First-principles data

We ran HSE06@PBE on ordered Al2Ge0.5Si0.5S5 [Pmn21, no. 31] (+0.8% biaxial strain in the (001) plane) and found that its computed smallest direct gap is 3.041 eV. We ran PBE0@PBE on chalcopyrite SnBeAs2 and found that its computed smallest direct gap is 2.046 eV. When α-quartz silica is calculated with PBE+D3(BJ), the computed smallest direct gap is 6.013 eV. In experiments on SiO2 (P42/mnm), the optical gap is 8.75 eV (single crystal, 290 K, optical absorption threshold). When strontium dialuminate [C2/c, no. 15] (-3.6% uniaxial strain along [100], other dimensions held) is calculated with GGA-PBE, the computed smallest direct gap is 4.093 eV. Measurements on SrAl4O7 (C2/c) find an optical gap of 5.11 eV (powder, doped with 15% Dy3+, combustion synthesis, UV absorption). We ran HSE06@PBE on h-boron nitride (-1.5% uniaxial strain along [1-100]) and found that its computed smallest direct gap is 4.883 eV. Experiment gives BN (hexagonal (layered), P63/mmc) a smallest direct gap of 6.42 eV (film, 300 K, photocurrent excitation spectroscopy). When ordered Si0.5Ge2.5N4 [Pm, no. 6] (+2.4% biaxial strain in the (001) plane) is calculated with HSE06@PBE, the computed smallest direct gap is 3.535 eV. We ran GW (G0W0@PBE) on ordered Ga0.5Al0.5As0.5Sb0.5 [P3m1, no. 156] (+2% biaxial strain in the (0001) plane) and found that its computed smallest direct gap is 0.493 eV. We ran GGA-PBEsol on ZrSiC2 [R3m, no. 160] (+1.6% uniaxial strain along [0001]) and found that its computed smallest direct gap is 0.938 eV. We ran optB88-vdW on 1T-hafnium diselenide [P-3m1, no. 164] (-1.5% biaxial strain in the (0001) plane) and found that its computed smallest direct gap is 1.341 eV. In the lab, unstrained HfSe2 (1T, P-3m1) shows a smallest direct gap of 2.02 eV (reflectivity). When ordered Ge0.5Si0.5O2 [Cmmm, no. 65] is calculated with DFT-LDA, the computed smallest direct gap is 3.415 eV. When TlGaSSe [P-6m2] is calculated with HSE, the computed smallest direct gap is 0.851 eV. When Te2MoO9 [P-3m1, no. 164] (at 9 GPa) is calculated with GGA-PBE, the computed smallest direct gap is 1.231 eV.